NdNi4Ag [#216] | PBEsol+U (remark: doubtful) | volume per atom 14 Å³/atom
RuPt [#123] | AM05 | volume per atom 14 Å³/atom
LaVO4 [I41/a] | CAM-B3LYP | volume per atom 14 Å³/atom; vs experimental value: LaVO4 (P21/c): volume = 13.90 Å³/atom (293 K, diffraction)
MgInGa4S8 [F-43m] | HSE12s | volume per atom 20 Å³/atom
In2Ga2AsP3 [#25] | r2SCAN | volume per atom 24 Å³/atom
InAl3Bi4 [#8] | HSE06 | volume per atom 34 Å³/atom
CdAlSbTe [#8] | r2SCAN | volume per atom 32 Å³/atom
PdCu [R-3m] | LDA | volume per atom 13 Å³/atom; vs experimental value: PdCu (Pm-3m): volume = 13.34 Å³/atom (diffraction)